First-principles data

NbN (space group I41md) | HSE06@PBE | calculated smallest direct gap: 1.332 eV
Sn2SeTe, sheet | DFT (PBEsol) | calculated smallest direct gap: 0.516 eV
cubic BaZrO3 (space group Pm-3m) | PBE0 | calculated smallest direct gap: 5.695 eV [observed: smallest direct gap = 4.89 eV (cubic perovskite, UV-visible transmittance)]
InGaAlN3 (space group P3m1) | DFT (PBEsol) | calculated smallest direct gap: 0.754 eV
InGa5N6 (space group P3m1), biaxial ε_∥ = +1.5%, (0001) plane | DFT (PBEsol) | calculated smallest direct gap: 0.805 eV
SrCu2S2 (space group I4/mmm) | GW (G0W0 from PBE) | calculated smallest direct gap: 1.698 eV
B4 ZnO | PBEsol+D3 | calculated smallest direct gap: 0.960 eV [observed: band gap = 3.44 eV (0 K)]
TiO2 (anatase), pressure: 12 GPa | GW (G0W0 from PBE) | calculated smallest direct gap: 3.962 eV [observed: TiO2 (anatase, I41/amd) at ambient pressure: smallest direct gap = 3.5 eV]
W2Mo2SeS7 (space group Cm) | r2SCAN+rVV10 | calculated smallest direct gap: 1.432 eV
W4S5Se3 (space group P3m1), -3% biaxial strain in the (0001) plane | PBE0 | calculated smallest direct gap: 2.820 eV
SnSeS, isolated sheet, biaxially strained in plane by +0.75% | HSE06@PBE | calculated smallest direct gap: 1.758 eV
LiAg7O4 (space group C2/m), -1.5% biaxial strain in the (100) plane | PBE0@PBE | calculated smallest direct gap: 2.185 eV